DFT results

Within DFT-PBE, WSeO6 [#123] (under 3 GPa pressure) is found to have a total density of states (TDOS) at EF of 0.555 states/eV per atom.
IrNi3Si4 [#6] was studied in SevenNet-0 (machine-learned potential), where its atomic volume equals 12.8 A^3/atom.
Within GFN1-xTB (tight binding), NiSi [#194] is found to have an atomic volume of 16.5 A^3/atom. In the lab, NiSi (Pnma) shows a volume of 12.10 Å³/atom (diffraction).
WOS [#65] was studied in revTPSS, where its calculated energy band gap equals 0.00 eV.
Within PET-OMat-S (machine-learned potential), A7 Sb (-1.5% isotropic strain within the (10-10) plane) is found to have an atomic volume of 31.5 A^3/atom. In experiments on unstrained Sb (R-3m), the volume is 30.20 Å³/atom (diffraction).
Within PET-OMAD-S (machine-learned potential), an isolated sheet of TaSe2 (ε_biax = -1.2% in plane) is found to have a ΔE vs. the undeformed cell of 3.461 meV/atom and an average in-plane stress (tensile positive) of -1.407 N/m.
Within DFT-PBEsol, beta-MgPd3 [#221] is found to have a density of states within about 0.2 eV of the Fermi energy of 0.938 states/eV per atom.
Within DFT (r2SCAN), ZnHgSSe [P3m1] (at 1 GPa) is found to have a hole eff. mass (directional harmonic avg.) of 0.212 mₑ.
AgBiO2 [#166] (under biaxial strain of +1.5% in the (0001) plane, other dimensions fixed) was studied in DFT-PBE, where its average nearest-neighbor distance equals 2.174 Å, its minimum first-shell coordination distance d_min of Bi equals 2.437 Å and its longest Bi–X distance (X = first-shell neighbor) equals 2.437 Å.
Within r²SCAN+rVV10, PbGe3Se4 [#6] (remark: doubtful) is found to have a me* of 0.50 mₑ.
Within DFT-PBE, NaMgSb [#129] (-2.4% isotropic strain within the (001) plane) (remark: without LO-TO splitting) is found to have a highest Γ-point phonon frequency of 284 cm⁻¹.
Ga6P5As [#156] was studied in DFT-PBEsol (remark: without LO-TO splitting), where its highest Γ-point phonon frequency equals 382 cm⁻¹.
Within DFT (LDA), CuIn2 [#225] (fixed AuIn2 cell) is found to have a density of states within about 0.2 eV of the Fermi energy of 0.369 states/eV per atom and an average Fermi velocity of 12.23 10⁵ m/s.
Within GFN1-xTB (tight binding), CuPt-ordered InP0.5As0.5 is found to have an atomic volume of 27.2 A^3/atom.
NiAs-type SnCu [#194] (-0.5% [0001] uniaxial strain) was studied in PBEsol+D3(BJ), where its density of states within about 0.2 eV of the Fermi energy equals 0.317 states/eV per atom and its average Fermi velocity equals 11.27 10⁵ m/s.
Within DFT-PBE, Au3PdSn4 [#10] (uniaxially strained by +2% along [100], zero transverse strain) is found to have an average nearest-neighbor distance of 2.845 Å, a minimum first-shell coordination distance d_min of Au of 2.863 Å and a longest Au–X distance (X = first-shell neighbor) of 2.992 Å.
ordered Ta0.75Nb0.25C [#12] (+0.8% [010] uniaxial strain) was studied in DFT (r2SCAN), where its atomic volume equals 11.2 A^3/atom.
ordered Sn0.5Ge0.5Se2 [#65] was studied in DFT-PBE, where its atomic volume equals 26.6 A^3/atom.
Within DFT (r2SCAN), Ag2VF6 [#164] is found to have a magnetic moment of 0.11 μ_B/atom.
K2Au2I3Br3 [#42] (fixed K2Au2I3Cl3 cell) was studied in hybrid DFT (HSE06), where its calculated smallest direct gap equals 0.683 eV.
Within MACE-MPA-0 (machine-learned potential), La2ZnMo3O10 [#119] is found to have a stiffness matrix element C44 of 26.82 GPa, a Poisson's ratio (Hill) of 0.333, a longitudinal wave speed cL in a polycrystal of 5.083 km/s, a vt (polycrystal) of 2.544 km/s and a Debye characteristic temperature from elastic data of 355.0 K.
AgCu2AuSn2 [I4mm] was studied in LAK, where its density of states within about 0.2 eV of the Fermi energy equals 0.342 states/eV per atom.
Within DFT (r2SCAN), a sheet of WMoTe4 is found to have a conduction band minimum below the vacuum level of 3.85 eV.
Within DFT-PBEsol, TaVO5 [P2/m] (at 10 GPa) is found to have an atomic volume of 11.5 A^3/atom. Measurements on TaVO5 (Pnma) at ambient pressure find a volume of 16.19 Å³/atom (diffraction).
Within DFT-PBE, NiAl3 [R-3m] (+0.75% uniaxial strain along [0001]) is found to have an atomic volume of 14.6 A^3/atom.
CsLiSe2 [P63/mmc] was studied in PBE+D4, where its me* equals 0.53 mₑ.
Within DFT-PBEsol, ordered Sc0.5Ga0.5N [#5] is found to have a calculated energy band gap of 1.40 eV.
Within GFN1-xTB (tight binding), TiS3 [#11] (remark: doubtful) is found to have a GH of 26.15 GPa, a Young's modulus (Voigt–Reuss–Hill average) of 68.41 GPa and a Poisson's ratio (Hill) of 0.308.
alpha-MgH2 [#136] (under 4 GPa pressure) was studied in DFT-PBE, where its volume change equals -6.949 %.
Cs2SbCl6 [#141] (-3% isotropic strain within the (100) plane) was studied in DFT-PBEsol, where its atomic volume equals 29.6 A^3/atom.
Within PET-MAD-S 1.6 (machine-learned potential), BeNi [Pm-3m] (-0.8% biaxial strain in the (001) plane) is found to have an atomic volume of 8.6 A^3/atom.
Within DFT-PBE, Cu2MgSiO4 [#164] (under 6 GPa pressure) is found to have a volume change of -4.334 %.